Calculated properties

Calculations on orthorhombic K2ZnH2Te (Pmmn, no. 59) with r2SCAN+rVV10 yield a net moment of 0.00 μB/atom.
Calculations on monoclinic Ba5Nb2O9(O2) (C2/c, no. 15) with HSE06 yield a calculated band gap of 4.23 eV.
Calculations on trigonal Y2CICl (P3m1, no. 156) with rev-vdW-DF2 yield an energy of formation of -1.38 eV/atom.
Calculations on cubic HgZnIn4Se8 (F-43m, no. 216) with r2SCAN+rVV10 yield a bulk modulus of 65 GPa.
With HSE06, we obtain for monoclinic Ga4SbAsP2 (Pc, no. 7) a calculated band gap of 1.51 eV.
With r2SCAN+rVV10, we obtain for cubic Hg3ZnTe4 (P-43m, no. 215) a density of 7.42 g/cm³, an energy above competing phases of 7 meV/atom and a cohesive energy of 1.99 eV/atom.
Calculations on a neutral missing O atom (VO) in tetragonal Li2MgHfO4 (I-4m2, no. 119) (O-rich) with r2SCAN yield a defect formation energy of 7.32 eV.
Calculations on trigonal ZnTa2S6 (P-31m, no. 162) with r2SCAN+D4 yield a net moment of 0.00 μB/atom.
With r2SCAN, we obtain for triclinic La4Sc4PS10Cl (P1, no. 1) a bulk modulus of 75 GPa.
Calculations on orthorhombic SrTh(BO3)2 (Pmc2_1, no. 26) with HSE06 yield a net moment of 0.00 μB/atom.
With r2SCAN, we obtain for hexagonal KNa3 (P6_3/mmc, no. 194) a volume of 46.6 Å³/atom.
Calculations on Au2Sn3 (P63/mmc) with r2SCAN yield an energy of formation of -0.09 eV/atom.
With HSE06, we obtain for monoclinic MgZn5O6 (C2/m, no. 12) a calculated least direct gap of 3.25 eV.
Calculations on rhombohedral LaBiAl2O6 (R3, no. 146) with HSE06 yield a calculated least direct gap of 4.72 eV.
Calculations on the (001) surface of orthorhombic Pt2Sc2O7 (Imma, no. 74) with r2SCAN yield a surface energy of 1.72 J/m2.
With r2SCAN, we obtain for hexagonal LuGaO3 (P6_3cm, no. 185) a shear modulus of 87 GPa and a Young's modulus of 225 GPa.
With r2SCAN, we obtain for rhombohedral TlHf21Sb13N15 (R3, no. 146) a bulk modulus of 39 GPa.
With r2SCANh, we obtain for tetragonal Cu16CdGa6ZrB8S32 (I-4, no. 82) an energy of formation of -0.62 eV/atom.
With r2SCAN, we obtain for a neutral missing O atom (Va_O) in tetragonal Pd2VO6 (P4_2/mnm, no. 136) (O-rich) a defect formation energy of 1.37 eV.
With r2SCAN, we obtain for the (001) surface of orthorhombic Zr5PdGe2 (Cmcm, no. 63) a surface energy of 1.67 J/m2.
With HSE06, we obtain for cubic Cd3BeTe4 (P-43m, no. 215) a calculated band gap of 2.09 eV.
Calculations on tetragonal CuMg4O5 (I4/mmm, no. 139) with r2SCAN yield a volume of 9.3 Å³/atom.
With r2SCAN+rVV10, we obtain for tetragonal CuAl4P7 (I4_1/a, no. 88) a shear modulus of 42 GPa and a Young's modulus of 110 GPa.
Calculations on orthorhombic NaSr4CuSb2Te2 (Pmmn, no. 59) with r2SCAN+rVV10 yield a density of 4.86 g/cm³, an energy above competing phases of 58 meV/atom and a cohesive energy of 3.68 eV/atom.
Calculations on hexagonal Sr10(O2)(PO4)6 (P-6, no. 174) with r2SCAN yield a net moment of 0.00 μB/atom.
Calculations on hexagonal Ba5V3O13 (P6_3/m, no. 176) with r2SCAN+U yield a net moment of 0.00 μB/atom.
With the study of adsorption in HSE06 (starting from r2SCAN's structures), we obtain for the (110) surface of Mg3ZnO4 (Pm-3m) (remark: at this coverage) an adsorption energy of H by HSE06 of 0.93 eV.
With HSE06, we obtain for 2H-MoTe2 a calculated least direct gap of 1.41 eV. As measured, MoTe2 (P63/mmc) has a smallest direct gap of 1.03 eV (room-temperature photoluminescence).
Calculations on the (010) surface of monoclinic ZnBeGeSiN4 (Pc, no. 7) with r2SCAN yield a surface energy of 2.02 J/m2.
Calculations on rhombohedral EuBO3 (R-3c, no. 167) with r2SCAN yield a bulk modulus of 124 GPa.
Calculations on Cu2Ni2TeO6 (C2/m) with r2SCAN+U yield a largest atomic moment of 1.68 μB, a magnetisation of 0.00 T and a lead of parallel spins over the best other order of -5 meV per magnetic atom.
Calculations on CuGaPb2 (I4/mcm) with r2SCAN yield a density of 9.86 g/cm³, a cohesive energy of 2.99 eV/atom and a states at Fermi level of 0.425 per eV per atom.